DFT results

Q: What does r2SCANh give for pyrochlore O7Ti2Yb2?
A: The average volume per atom is 11.3 Å3/atom.
Measurements on it find a volume of 11.68 Å³/atom (diffraction).

Task: estimate the MS2 result for L12 Rh3Ta [Pm-3m].
Answer: net magnetic moment μ 0.00 μB/atom

Q: What does DD-r2SCANH give for normal spinel Al2MgO4 (geometry optimized with r2SCAN)?
A: The calculated E_gap is 9.29 eV.

Q: What does LDA give for P2Pd3S8 [P-3m1]?
A: The calculated direct band gap is 1.63 eV.